First-principles data

Compound	Space group	Case	Functional	Remark	top zone-centre optical mode [cm^-1]	lab value
B3 BeSe	-	under +1.5% shear between [001] and [110]	r2SCAN	without LO-TO splitting	500	BeSe (F-43m): highest zone-centre phonon 501 cm⁻¹ (film, Raman scattering)
GaAl2NP2	Cm	-	PBEsol	without LO-TO splitting	631	-
BaSi2	P6/mmm	+1% uniaxial strain along [11-20]	LDA	without LO-TO splitting	438	BaSi2 (orthorhombic, Pnma): highest zone-centre phonon 486 cm⁻¹ (film, Raman microscopy)
BaCaMg	I4mm	-	WC	doubtful: it relaxed to a cell whose proportions differ from the given one's by over 8%; without LO-TO splitting	186	-
CdHg$_{3}$Te$_{4}$	R3m	P = 0.5 GPa	GAM	without LO-TO splitting	129	-
LiCuGa$_{2}$Se$_{4}$	I$\bar{4}$	-	PET-MAD-S 1.6 (machine-learned potential)	without LO-TO splitting	359	-
Pb$_{2}$Hg$_{2}$Zn$_{3}$Te$_{7}$	R3m	-	HSE06	without LO-TO splitting	170	-
ScW$_{2}$Si$_{2}$	P4/mbm	-	PET-MAD-S 1.6 (machine-learned potential)	without LO-TO splitting	507	-
NiAlGa	Amm2	-	PBEsol	without LO-TO splitting	392	-
CaRhCl$_{6}$	R$\bar{3}$m	-	r2SCAN	without LO-TO splitting	328	-
δ′-NbN	P63/mmc	+1% biaxial strain in the (11-20) plane, other dimensions held	HSE06	without LO-TO splitting	671	-
Ni$_{4}$Au	C2/m	-	PBEsol	doubtful: it relaxed to a cell whose proportions differ from the given one's by over 8%; without LO-TO splitting	293	-
Sc3N2	R-3m	-	LDA	without LO-TO splitting	543	-
TiGeO$_{4}$	Cmmm	ε_[001] = +1.5%, uniaxial	r2SCAN	without LO-TO splitting	822	-
CuB2O4	C2/c	-	PBEsol	not the ground state; without LO-TO splitting	1103	-
SrBi2In2O7	R32	-	MACE-MPA-0 (machine-learned potential)	without LO-TO splitting	666	-
Ti2NbV2Fe	C2/m	-4.5% biaxial strain in the (100) plane	HSE06	without LO-TO splitting	422	-
CdBeZn2S4	P3m1	-	PET-OMat-S (machine-learned potential)	without LO-TO splitting	574	-
CaTiF6	Fm-3m	-	PBEsol	without LO-TO splitting	642	-
Sc$_{2}$Pt$_{3}$Zn	P$\bar{3}$m1	-	PBEsol	without LO-TO splitting	249	-
Fr$_{2}$AsOCl$_{4}$F	I4mm	ε_[001] = -1.6%, uniaxial	HSE06	without LO-TO splitting	871	-
ScInS3	P21/m	-	r2SCAN+D3(BJ)	without LO-TO splitting	386	-
wolframite InTaO$_{4}$	P2/c	ε_[010] = -1%, uniaxial	r2SCAN	without LO-TO splitting	824	unstrained InTaO4 (P2/c): highest zone-centre phonon 829 cm⁻¹ (powder, Raman scattering)
W$_{4}$SeTe$_{7}$	Cm	ε_[001] = -0.8%, uniaxial	r2SCAN+rVV10	without LO-TO splitting	265	-
Zn$_{8}$SeTe$_{7}$	P$\bar{4}$m2	-	PBEsol	without LO-TO splitting	198	-
LuTaO$_{4}$	Cmcm	-	SevenNet-0 (machine-learned potential)	without LO-TO splitting	888	-
MnP-type VS	-	+1% (001) biaxial strain, out-of-plane dimension fixed	r2SCAN	without LO-TO splitting	394	-
Y4InAl	P-6m2	on the lattice of Sc4InAl	PET-OMat-S (machine-learned potential)	without LO-TO splitting	304	-
MgZn$_{2}$F$_{6}$	P$\bar{3}$1m	P = 12 GPa	r2SCAN	without LO-TO splitting	552	-
CuGa$_{2}$AsS$_{2}$	I$\bar{4}$m2	ε_[100] = +1%, uniaxial	PBEsol	without LO-TO splitting	341	-
InAl$_{3}$P$_{3}$Sb	R3m	-	PBEsol	without LO-TO splitting	435	-
HgMn$_{3}$SeTe$_{3}$	P3m1	fixed HgZn$_{3}$SeTe$_{3}$ cell	PBEsol	without LO-TO splitting	236	-